V2C (P-3m1), (10-10) surface, 12.4 Å film by DFT-PBEsol → density of states within about 0.2 eV of the Fermi level 0.774 states/eV per atom
2H-AlP, Sn_Al, site fraction 1/18 by DFT (LDA) → calculated widest gap near the Fermi level 1.425 eV, calculated gap between filled and empty levels 0.000 eV [experimental value: undoped AlP (F-43m): band gap = 2.45 eV (300 K, indirect absorption edge)]
AlAs2Ga(010) surface (Cm), 8.0 Å slab by MS2 → electron affinity 4.15 eV
NiPtSi2Ti2(100) surface (Pmn2_1), 5.6 Å slab by DFT-r2SCAN → density of states within about 0.2 eV of the Fermi level 0.881 states/eV per atom
Co2InLi3O6 (C2/m) by DFT-PBEsol → transverse speed of sound in a polycrystal 3.257 km/s, elastic Debye temperature 522.8 K
InGaO3 (R32) by DFT-PBE → bulk modulus 172 GPa
AsGa2P(100) surface (Pmn2_1), 7.9 Å slab by DFT-r2SCAN → electron affinity 4.06 eV
GeSiW, (110) surface slab, approx. thickness 9 Å, Sn instead of the outermost Ge by DFT-PBE → work function 4.40 eV
InAlO3 (P63/mmc), F substituting for O (4-fold site), 1 in 18 by DFT-r2SCAN → substitution energy 1.18 eV
CuPt-ordered AsIn2Sb, Ge_Sb, site fraction 1/7 by DFT-r2SCAN (remark: doubtful: it includes the strain energy of another functional's geometry) → substitution energy 0.86 eV
HfPdSi(001) surface (Pnma), 11.4 Å slab by HSE03 (remark: doubtful: the step to a band edge, which was taken from another method's bands, may not hold here) → work function 3.96 eV
SSeZr, neutral v_Se (site 2 of 3) in a sheet, supercell size: 24 atoms by DFT (LDA) → work function 5.24 eV